Hg2 O7 Ta2 [Fd-3m] / HSE06 hybrid DFT / net magnetization 0.00 μB per atom
magnesium orthophosphate (Mg3(PO4)2) [Cmce] / r2SCAN meta-GGA / cell volume per atom 9.8 Å³ per atom; vs expt.: Mg3(PO4)2 (P21/c): volume 12.18 Å³/atom (diffraction)
Cs3 Pb2 Pd6 Sn2 Tl2 [P-3m1] / r2SCAN+rVV10 / heat of formation -0.29 eV per atom
Ca1 Si4 Y3 [Pmmn] / r2SCAN meta-GGA / cell volume per atom 22.1 Å³ per atom
Tl2CdO2 [R-3m] / an optimally tuned hybrid (PBE-based) / tuned short-range Fock exchange fraction α 15.1 % / spatial spread of the Wannier orbital on which the hybrid functional is tuned 3.57 Å²
Ir4 Mg1 Ni1 Zn2 [Pmn2_1] / r2SCAN meta-GGA / cell volume per atom 13.7 Å³ per atom
Cd2 Ge4 Mg1 N8 Zn1 [Pc] / HSE06+D3 / theoretical band gap with SOC 3.09 eV / mass per unit volume 6.21 g/cm3 / E_compound − E_competing phases 26 meV per atom
Bi1 O3 Y3 [C2/m] / r2SCAN meta-GGA / cell volume per atom 18.8 Å³ per atom